Task: estimate the HSE result for KClF in I4/mmm.
Answer: volume 22.9 Å³/atom

Q: What does M06-2X give for ordered AlAs₀.₅Sb₀.₅ in P3m1 (at 1 GPa)?
A: The calculated smallest direct gap is 3.032 eV.

Task: estimate the MS-B86bl result for CuCo₂Al₃ in P4/mmm.
Answer: volume 11.9 Å³/atom

Task: estimate the vdW-DF3-opt1 result for MgY₂Cu in Cmmm.
Answer: volume 23.4 Å³/atom

Q: What does PET-MAD-S 1.6 (machine-learned potential) give for AgCuTl₂S₄ in I-42m?
A: The lowest optical phonon at the zone centre (negative if imaginary) is 44.55 cm⁻¹.

Q: What does HSE12s+SOC give for Ti₃SnO₈ in P-43m?
A: The lowest optical phonon at the zone centre (negative if imaginary) is -219.6 cm⁻¹.

Q: What does vdW-DF-cx give for BaPt₂Cu₄ in I4/mmm?
A: The density of states within about 0.2 eV of the Fermi level is 0.391 states/eV per atom.

Q: What does r²SCAN give for Li₂TlAsO₄ in I-42m?
A: The lowest optical phonon at the zone centre (negative if imaginary) is 66.72 cm⁻¹, the mean electronic relative permittivity is 3.749, the long-wavelength refractive index (mean over directions) is 1.936 and the birefringence (extraordinary less ordinary index) is -0.018.

Task: estimate the DFT-LDA result for dicalcium cuprate in Immm (+0.5% uniaxial strain along [001]).
Answer: calculated band gap 0.00 eV
Measurements on unstrained Ca2CuO3 (Immm) find a band gap of 1.7 eV (electron spectroscopy).

Q: What does HSE give for K3Na6As2P in Immm (-1.5% biaxial strain in the (010) plane) (remark: without LO-TO splitting)?
A: The highest zone-center phonon frequency is 209 cm-1.

Q: What does HSE06+D3 give for silicon tetrafluoride in I-43m (at 6 GPa)?
A: The calculated band gap is 10.42 eV.

Task: estimate the r²SCAN result for In₄Ga₃As₇ in R3m.
Answer: formation energy -0.39 eV/atom

Task: estimate the GGA-PBEsol result for NaBC in P6₃/mmc (+1.5% biaxial strain in the (0001) plane) (remark: doubtful).
Answer: mean electronic relative permittivity 8.901 and long-wavelength refractive index (mean over directions) 2.983

Q: What does MACE-MPA-0 (machine-learned potential) give for InGa₂Al₃Sb₆ in P3m1 (at 2 GPa)?
A: The volume is 29.7 Å³/atom.

Task: estimate the HSE result for LaCuSe2 in R-3m.
Answer: density 4.437 g/cm³, mean distance to the nearest neighbour 2.450 Å, lattice constant a 4.566 Å, lattice constant c 22.41 Å and mean distance from the La site to its 6 nearest neighbours 3.021 Å
Measurements on LaCuSe2 (monoclinic, P21/c) find a density of 6.65 g/cm³ (X-ray).

Q: What does r²SCAN give for ordered Zn₀.₅Cd₀.₅P₂ in Pc (+1.5% shear strain between [010] and [001])?
A: The mean distance to the nearest neighbour is 2.266 Å, the shortest distance from Zn to its first shell of neighbours is 2.376 Å and the longest distance from Zn to its first shell of neighbours is 2.452 Å.